First-principles data

Pt2LaSi2 (P4/nmm, No. 129) / r2SCAN+rVV10 / electronic density of states near the Fermi level (within about 0.4 eV): 0.450 states/eV per atom
ordered Ga0.6Al0.4As0.6Sb0.4 (I-4m2, No. 119), (100) face, 8.4 Å film / SCAN / ionization energy: 5.0 eV
ordered In0.5Al0.5N (R-3m, No. 166), (11-20) face, 7.7 Å film / DFT-PBEsol / mean NN distance: 2.047 Å / extent of the slab's atomic coordinates along the surface normal: 6.469 Å / shortest nearest-neighbor distance: 1.919 Å
L10 FeNi (P4/mmm), (110) surface, 8.7 Å film / DFT (LDA) / magnetic moment: 1.6 μ_B/atom
ordered In0.5Al0.5P0.5As0.5 (Pm, No. 6), (010) face, 18.4 Å film / DFT-PBE (remark: doubtful: it includes the strain energy of another functional's geometry) / surface energy σ: 0.6 J/m^2
hexagonal cesium cadmium tribromide, (10-10) face, 19.8 Å film / HSE06@PBE / calculated electronic band gap: 4.1 eV [observed: bulk CsCdBr3 (P63/mmc): optical gap = 4.1 eV (experimental value quoted from earlier work)]
Al3Sn (I4/mmm), (100) surface, 4.3 Å film / DFT-PBE (remark: doubtful: it includes the strain energy of another functional's geometry) / surface energy σ: 0.5 J/m^2
titanium(IV) oxide-II, (100) face, 4.5 Å film / DFT-PBEsol / ionization energy: 7.9 eV [observed: TiO2 (phase not stated): ionisation energy = 7.3 eV]